Computed values

| crystal | space group | case | functional | remark | result | observed |
|---|---|---|---|---|---|---|
| Ga4Al2AsSb5 | P3m1 | Bi substituting for Sb (site 3 of 5), 1 in 20 | PET-OMat-S+D3(BJ) (machine-learned potential) | - | substitution energy 0.55 eV | - |
| Ti$_2$FeRh$_2$CuAl$_2$ | P-4m2, #115 | neutral Ti on the Fe site (TiFe), 32-atom supercell | PBEsol+DMFT | - | largest lasting moment of a d shell in the paramagnet 0.585 μB; largest instantaneous moment of a d shell 1.736 μB | - |
| ZrSeTe | - | 2D sheet | LDA | - | work function 5.18 eV | - |
| MgHg$_2$Zn$_2$Se$_5$ | I-4m2, #119 | (100) facet, 8.3 Å thick layer | r2SCAN | - | theoretical smallest direct gap 1.487 eV | - |
| Li$_3$RhH$_4$ | Cmcm, #63 | - | r2SCAN | - | theoretical widest gap near the Fermi level 0.541 eV; theoretical gap between filled and empty levels 0.541 eV | - |
| RuRh$_2$Ga$_3$ | P-3m1, #164 | - | r2SCAN | - | density of states within about 0.4 eV of the Fermi level 0.236 states/eV per atom | - |
| RuCu$_4$Al$_{10}$ | I4/mmm, #139 | Al-site Cd (CdAl) (site 1 of 3), 1 out of 20 | PET-OMAD-S (machine-learned potential) | - | substitution energy 0.70 eV | - |
| RuBiO$_4$ | P2$_1$/c, #14 | - | HSE06 | - | density of states within about 0.4 eV of the Fermi level 0.377 states/eV per atom | - |
| FeRhCo$_2$ | I-4m2, #119 | (100) facet, 5.4 Å thick layer | PET-OMat-S (machine-learned potential) | - | surface energy 2.37 J/m² | - |
| MoOBr$_4$ | I4, #79 | - | LDA | - | theoretical widest gap near the Fermi level 0.585 eV; theoretical gap between filled and empty levels 0.585 eV | - |
| In$_2$S$_3$ | R-3c, #167 | - | PBEsol | - | theoretical widest gap near the Fermi level 0.448 eV; theoretical gap between filled and empty levels 0.448 eV | In2S3 (beta, tetragonal, I41/amd): band gap = 2.0 eV (single crystal, optical absorption) |
| ilmenite NiTiO$_3$ | - | Ni-site Pb (PbNi), 1 out of 8 | r2SCAN | not the ground state | net spin moment of the cell 14 μB; largest spin moment on one atom 1.669 μB | - |
| Sn2Si3C4Ge | Imm2 | (010) surface, 6.9 Å film | r2SCAN | - | density of states within about 0.2 eV of the Fermi level 0.168 states/eV per atom | - |
| Ga$_4$N$_2$PAs | Amm2, #38 | As-site Sb (SbAs), 1 out of 6 | r2SCAN | - | lattice constant a 3.577 Å; lattice constant b 7.166 Å; lattice constant c 10.07 Å; mean distance from the doped site to its 4 nearest neighbours 2.472 Å; change in volume per atom 1.187 % | - |
| Hf$_2$ZrTiSe$_8$ | C2/m, #12 | - | rVV10 | - | lowest optical phonon at the zone centre (negative if imaginary) -47.80 cm⁻¹ | - |
| Hf$_{10}$Zn$_4$AlGa | Cmmm, #65 | - | PET-MAD-S 1.6 (machine-learned potential) | - | formation energy -0.23 eV per atom | - |
| SrPd$_2$SnAs | Fmm2, #42 | - | optB88-vdW | - | density of states within about 0.4 eV of the Fermi level 0.462 states/eV per atom | - |
| Sc$_4$Cu$_4$PO$_7$ | Cm, #8 | closely spaced dopants | r2SCAN | - | shortest distance between the two P atoms 4.128 Å | - |
| MnCu3O4 | Fmmm | - | PBEsol | doubtful | volume 10.8 Å³ per atom | - |
| NbVO$_5$ | P4/nmm, #129 | (100) facet, 16.9 Å thick layer | LDA | - | theoretical smallest direct gap 1.732 eV | - |
| Nb$_4$W$_2$Mo$_3$ | P-3m1, #164 | (11-20) facet, 4.5 Å thick layer | HISS | - | density of states within about 0.2 eV of the Fermi level 1.051 states/eV per atom | - |
| TaWS$_3$Se | - | S-site Cl (ClS) (site 1 of 3) in a sheet, 1 out of 18 | PBEsol | - | density of states within about 0.4 eV of the Fermi level 0.386 states/eV per atom | - |
| Cu$_2$HfSSe$_2$ | C2/m, #12 | - | HSE06 | - | lattice constant a 18.87 Å; lattice constant b 3.838 Å; lattice constant c 6.860 Å; density 6.657 g/cm³; mean distance to the nearest neighbour 2.409 Å; β of the conventional cell 95.44 ° | - |
| La$_2$InGa | P4/mmm, #123 | - | PET-OMat-S (machine-learned potential) | without LO-TO splitting | highest zone-center phonon frequency 110 cm⁻¹ | - |